Computed values

Ga3InSb2P6 (P-4m2) by PBEsol → average volume per atom 24 Å3/atom
InTa4Te4Se4 (F-43m) by MACE-MPA-0 (machine-learned potential) → average volume per atom 27 Å3/atom
FeMnSr2O5 (Fmmm) by PBE+U → average volume per atom 14 Å3/atom
CdAg (Pm-3m) by PBE+D3(BJ) → average volume per atom 18 Å3/atom [measured: volume = 18.46 Å³/atom (diffraction)]
HfGeSi4O12 (C2), at 6 GPa by PBEsol → average volume per atom 12 Å3/atom
Pb2SnSe3 (Pmmm) by PBEsol → average volume per atom 25 Å3/atom
Mg6AuAg (P4/mmm), P4/mmm order with 67% unlike pairs by EAM (force field) → average volume per atom 21 Å3/atom
In4Sb3N (P-43m) by rVV10 → average volume per atom 31 Å3/atom
MgSO (R3m), +1.6% biaxial strain in the (0001) plane by CHGNet 0.3.0 (machine-learned potential) → average volume per atom 15 Å3/atom
GeSiO4 (Cmmm), +1.2% uniaxial strain along [100] by PBE → average volume per atom 9 Å3/atom
InGaSb2 (Pmn21) by CHGNet 0.3.0 (machine-learned potential) → average volume per atom 33 Å3/atom
Ba3Ga3Si2VO14 (P321) by SevenNet-0 (machine-learned potential) → average volume per atom 14 Å3/atom